Computed values

Calculations on ordered Cd₀.₅Zn₀.₅O in Cmmm with PBEsol yield a formation energy per atom of -1.2 eV/atom. With PBEsol, we obtain for Sn substituting for P (site 4 of 4) in In5P4As in R3m (25% Sn) a theoretical HOMO-LUMO energy gap ΔEHL of 0.000 eV. With PET-MAD-S 1.6 (machine-learned potential), we obtain for neutral selenium on the tungsten site (site 3 of 4) in ordered WSe₁.₂₅Te₀.₇₅ in P1 (supercell size: 24 atoms, reference: pure elements) (remark: doubtful: it includes the strain energy of another functional's geometry) a ΔEf of 3.4 eV. With PBEsol, we obtain for ilmenite-type MgGeO₃(112̄0) surface in R3̄ (slab thickness = 7.4 Å) an ionization energy of 7.0 eV. Calculations on a neutral N-on-C antisite in Hf2CN in R-3m (28-atom cell) with PBE yield a density of electronic states g(E) within roughly 0.4 eV on either side of the Fermi level of 0.238 states/eV per atom. With SevenNet-0 (machine-learned potential), we obtain for ordered Zn₀.₇₅Cd₀.₂₅O in P4̄3m a mean atomic volume of 13 Å³/atom. With r²SCAN, we obtain for InGaAl₄P₄As₂ in C2 a formation energy per atom of -0.6 eV/atom. Calculations on ordered Sn₀.₂₅Ge₀.₆₂₅Si₀.₁₂₅ in P3m1 with PBE yield a unit cell dimension a of 4.212 Å and a lattice parameter c of 13.76 Å. With r²SCAN, we obtain for tungsten incorporated on the tantalum sublattice in TaNb₃CN₃ in P4mm (1 out of 4) a density of electronic states g(E) within roughly 0.4 eV on either side of the Fermi level of 0.391 states/eV per atom. With LDA, we obtain for Ni in Fm3̄m a density of electronic states g(E) within roughly 0.4 eV on either side of the Fermi level of 1.643 states/eV per atom, a spin polarisation of the electronic states near the Fermi level of -62.80 % and a maximum spin magnetic moment on a single atom of 0.637 μB. Experiment gives it an ordered moment of 0.62 μB (for Ni, neutron scattering). Calculations on a neutral silicon vacancy (site 10 of 13) in GeSi₁₃ in R3m (calculated in a cell of 42 atoms) with PBE yield an average displacement of first-nearest-neighbor atoms away from the defect site of -0.255 Å and a greatest distance moved by any host atom of 0.558 Å. With PBEsol, we obtain for Ca₂Y₂CAs₂ in P6̄m2 a second-order elastic constant C44 of 29.33 GPa. Calculations on ordered Hg₀.₈Zn₀.₂Se(112̄0) surface in R3m (slab thickness = 6.5 Å) with revTPSS yield a conduction band minimum below the vacuum level of 4.5 eV. Calculations on a neutral gallium vacancy (site 4 of 4) in Ga₄Al₂N₅P in P3m1 (supercell size: 36 atoms, reference: pure elements) with PBEsol (remark: doubtful: it includes the strain energy of another functional's geometry) yield a ΔEf of 5.9 eV. Calculations on a neutral aluminum vacancy in ordered YSc₀.₅Al₀.₅N₂ in R3m (calculated in a cell of 32 atoms) with r²SCAN (remark: doubtful: the moment doesn't fit the electron count, so bands are partly filled on this k-mesh) yield a theoretical widest DOS gap near the Fermi level EF of 0.518 eV and a theoretical HOMO-LUMO energy gap ΔEHL of 0.000 eV. Calculations on face-centered cubic Ru with r²SCAN yield a mean atomic volume of 14 Å³/atom. As measured, Ru (P63/mmc) has a volume of 13.55 Å³/atom (diffraction).